{"formula": "MgAl2As2Se", "sg": "Imm2", "xc": "r2SCAN+rVV10", "volume per atom [Å³ per atom]": 24}
{"formula": "YBiAl2O6", "sg": "Pmc21", "xc": "r²SCAN", "r2SCAN electronic dielectric constant": 4.78}
{"formula": "zinc-blende germanium carbide", "sg": "F-43m", "xc": "HSE06", "HSE06 maximum zone-center phonon frequency without the non-analytical term correction [cm^-1]": 685, "Raman scattering efficiency of the strongest peak above 50 cm⁻¹ (HSE06) [10⁻⁹ per cm and steradian]": 311.3, "HSE06 differential Raman cross section per unit volume summed over all non-LO lines above 50 cm⁻¹ [10⁻⁹ per cm and steradian]": 311.3, "strongest-peak-to-total Raman area ratio A_peak/A_total (HSE06) [%]": 100, "dominant Raman peak frequency from the HSE06 hybrid functional [cm^-1]": 685}
{"formula": "chalcopyrite InAlAs2", "sg": "I-42d", "xc": "r2SCANh", "formation energy per atom [eV per atom]": -0.5}
{"formula": "Hf5VC6", "sg": "C2/m", "xc": "r²SCAN", "total magnetic moment per atom [μ_B/atom]": 0.0}
{"formula": "Lu5Sn3O", "sg": "I4/mcm", "xc": "r2SCAN+rVV10", "volume per atom [Å³ per atom]": 23}
{"formula": "Cu3Ga", "sg": "Pm-3m", "case": "spin-orbit: if heavy", "xc": "phonons alone in r2SCAN, at 300 K", "ρph(300 K) [μΩ-cm]": 4.43, "electron λ_mfp (300 K, r2SCAN, any SOC correction applied) [nm]": 17.0}
{"formula": "ZnBeS2", "sg": "Pmm2", "case": "(124) facet", "xc": "r²SCAN", "surface energy per unit area [J m-2]": 0.6}
{"formula": "Sc3GeTe2", "sg": "Immm", "xc": "r2SCAN+rVV10", "bulk elastic modulus [GPa]": 72}
{"formula": "ZnTaNbO6", "sg": "P1", "case": "gap: HSE06, wavelength: 589, thickness: 500", "xc": "r2SCAN with independent particles and HSE06's gap, at 589 nm", "refractive index at 589 nm (for photon energies below the direct gap)": 2.07, "birefringence at 589 nm (if below the direct band gap)": 0.235}
{"formula": "Bi2RuTe4", "sg": "R-3m", "xc": "r2SCAN+rVV10", "wavenumber of the softest optical phonon [cm^-1]": 20, "highest zone-centre vibrational frequency including the LO shift [cm^-1]": 178}
{"formula": "yttrium dititanate", "sg": "P21", "xc": "Meep, on r2SCAN with the gap of HSE06", "wire-grid PER at 193 nm [dB]": 39.0, "transmission of the wire grid at 193 nm [%]": 25}
{"formula": "Ga3AlO6", "sg": "P-1", "xc": "HSE06", "calculated Eg (direct) [eV]": 4.62, "calculated band-gap energy (incl. SOC) [eV]": 4.59, "experiment": "Al0.5Ga1.5O3 (alloy, monoclinic beta, C2/m): band gap = 5.15 eV (film, XPS energy loss onset)"}
{"formula": "Ni2FeS3", "sg": "Pnma", "xc": "r²SCAN", "calculated band gap Eg [eV]": 0.0}
{"formula": "Co2Pt", "sg": "Immm", "xc": "r²SCAN", "highest magnetic moment on any atom [μ_B]": 2.10, "spontaneous magnetization [T]": 1.35, "absolute DOS spin polarization at EF [%]": 71, "energy of the lowest non-ferromagnetic order relative to the ferromagnetic state [meV per magnetic atom]": 125}
{"formula": "Na4SrBi2", "sg": "I41/amd", "xc": "HSE06+D3", "formation energy per atom [eV per atom]": -0.6}
{"formula": "Co2NiB", "sg": "Pnma", "case": "double counting: fixed, bands: r2scan, kelvin: 600", "xc": "r2SCAN+DMFT at 600 K with a fixed double counting, paramagnetic, with an assumed rate for phonons", "ρ(T = 600 K) calculated within DMFT [μΩ-cm]": 84}
{"formula": "ZnMoN2", "sg": "P63mc", "xc": "r2SCAN+rVV10", "total magnetic moment per atom [μ_B/atom]": 0.0}
{"formula": "lead carbodiimide", "sg": "R-3m", "xc": "optB86b-vdW", "volume per atom [Å³ per atom]": 17, "experiment": "PbCN2 (Pna21): volume = 15.75 Å³/atom (diffraction)"}
{"formula": "Y2Mo4O15", "sg": "P21/c", "xc": "derived from AMSET without the carriers' screening of phonons (r2SCAN's bands fitted to HSE06's, with spin-orbit coupling), and from the phonons' Boltzmann equation (r2SCAN)", "figure of merit zT at 900 K and optimal electron doping, with κl scaled from its 300 K value": 0.020}
{"formula": "sodium bismuth double tungstate", "sg": "P-1", "xc": "r²SCAN", "formation energy per atom [eV per atom]": -2.1}
{"formula": "SrMnVO5", "sg": "Pbam", "xc": "r²SCAN", "density [g/cc]": 4.64, "decomposition energy (negative if stable) [meV per atom]": 42, "cohesive energy (E_coh) [eV per atom]": 5.68}
{"formula": "CaReB4", "sg": "Pbam", "xc": "r²SCAN", "G [GPa]": 193, "modulus of elasticity [GPa]": 443}
{"formula": "Bi2Ir2O7", "sg": "Fd-3m", "xc": "r²SCAN", "volume per atom [Å³ per atom]": 13}